Within DFT (PBEsol), In2GaP3 [Imm2] (+3.38% shear strain between [010] and [100]) is found to have an avg. NN distance r<sub>NN</sub> of 2.419 Å, a minimum distance from In to its nearest neighbors of 2.525 Å and a maximum distance from In to its first-shell neighbors of 2.542 Å. wurtzite copper monochloride was studied in GW (G0W0@PBE), where its calculated direct band gap equals 1.651 eV. When CuCl (F-43m) is measured, the band gap is 3.4 eV.